First-principles data

1. α-TeO2: DFT (r2SCAN) (remark: without LO-TO splitting) highest zone-center phonon 780 cm-1 [measured: highest zone-centre phonon 786 cm⁻¹ (at 85 K, by Raman scattering, on a single crystal)]